| crystal | space group | system | theory | result | experiment |
|---|---|---|---|---|---|
| AlB | R3m | - | DFT-r2SCAN | formation energy 0.05 eV atom⁻¹ | - |
| Fe3 Zr1 | P6₃/mmc | - | DFT-r2SCAN | volume 14.3 Å³ per atom | - |
| orthorhombic CuGeO3 | Pmma | - | r²SCAN+U+rVV10 | K0 66 GPa | bulk modulus = 39.5 GPa (orthorhombic, hydrostatic pressure medium, high-pressure X-ray diffraction) |
| Br2 Cl1 Hg3 Sb1 | Pm | carriers: both | HSE06 with spin-orbit coupling where it matters | average electron effective mass 0.20 m_e | - |
| discandium carbide (Sc₂C) | P-3m1 | - | DFT (LDA) | formation energy -0.47 eV atom⁻¹ | - |
| beta-GaSe | P63/mmc | - | DFT-HSE06 | calculated bandgap 1.88 eV | band gap = 2.0 eV |
| As1 Cu1 Ga2 S2 | I-4m2 | - | r²SCAN+rVV10 | net magnetic moment μ 0.00 μ_B/atom | - |
| L12 CoPt₃ | - | - | r²SCAN+rVV10 | maximum local magnetic moment 2.28 μB; saturation magnetization 0.62 T; spin polarization ratio at the Fermi energy (absolute value) 9 %; magnetic energy difference ΔE = E_other − EFM (lowest-energy other order) 45 meV per magnetic atom | ordered moment = 1.64 μB (Cu3Au type, for Co, atomically ordered), saturation magnetisation = 0.377 T |